[an optimally tuned hybrid] CaBe(CO3)2 [C2]: computed band gap = 9.65 eV
[GW (G₀W₀@r²SCAN)] Ba2SrPb2O7 [Cmc2_1], start: r²SCAN: computed band gap = 2.06 eV
[r2SCAN] Hf4NiIr3 [Amm2]: computed band gap = 0.00 eV
[r2SCAN] LiErF4 [I41/a] (remark: 4f levels left out): computed band gap = 8.87 eV
[r²SCAN+rVV10] K2Os3O8 [C2/m]: computed band gap = 0.00 eV
[HSE06] K2LiP [P6_3/mmc]: computed band gap = 1.35 eV
[r2SCAN] KPdReO5 [Imma]: computed band gap = 0.00 eV
[PBE] Ti2SiO6 [I4/mmm]: computed band gap = 0.44 eV
[r2SCAN] PdPtCu [I4mm]: computed band gap = 0.00 eV
[r2SCAN] Y2ScSi2 [P4/mbm]: computed band gap = 0.00 eV
[r2SCAN] CaYAlO4 [I4mm]: computed band gap = 4.08 eV
[HSE06] P2TeO7 [P1]: computed band gap = 5.35 eV
[r2SCAN] ScMnNiSb2 [I212121]: computed band gap = 0.00 eV
[r²SCAN+U] CsCoF6 [C2/m]: computed band gap = 1.44 eV
[HSE06] PbSnS2 [Pmc2_1]: computed band gap = 1.28 eV; vs lab value: PbSnS2 (Pnma): optical gap 1.05 eV
[DD-r²SCANH with spin-orbit coupling] LuP3O9 [R32]: computed band gap = 11.06 eV
[r2SCAN] BaTiS3 [Cmc2_1]: computed band gap = 0.29 eV; vs lab value: BaTiS3 (quasi-1D hexagonal, P63cm): band gap 0.35 eV (polarised infrared transmission)
[r2SCAN] BeCN2 [Pc]: computed band gap = 2.38 eV
[HSE06] Li2PdO2 [P-4m2]: computed band gap = 1.75 eV
[r²SCAN+rVV10] AgCuV2Se4 [I-4]: computed band gap = 0.20 eV
[r2SCAN] CsPdF3 [P6_3/mmc]: computed band gap = 2.20 eV
[r2SCAN] Gd2AsF3 [P-3m1]: computed band gap = 1.64 eV
[r²SCAN+U+rVV10] CdCl2-type NiCl2 [R-3m]: computed band gap = 3.19 eV; vs lab value: band gap 4.7 eV
[HSE06] alpha-CuAlCl4: computed band gap = 4.49 eV; vs lab value: optical gap 4.3 eV (powder, diffuse reflectance edge)
[r²SCAN+U] Mn2FeWO6 [P1]: computed band gap = 1.64 eV
[an optimally tuned hybrid with spin-orbit coupling] Sr14(O2)15 [P-1]: computed band gap = 2.95 eV
[HSE06] Li2Mg4GeAs2 [P-3m1]: computed band gap = 0.88 eV
[HSE06] HgSe [Pnma]: computed band gap = 1.87 eV; vs lab value: HgSe (F-43m): band gap 0.0 eV (zero-gap material)
[HSE06] CsC2N3 [P1]: computed band gap = 3.37 eV
[HSE06] SrCaSi2N4 [Pc]: computed band gap = 4.81 eV
[HSE06] KLiS2O7 [P1]: computed band gap = 7.53 eV
[r²SCAN+rVV10] KTlAg2Se2 [P2_1/m]: computed band gap = 0.83 eV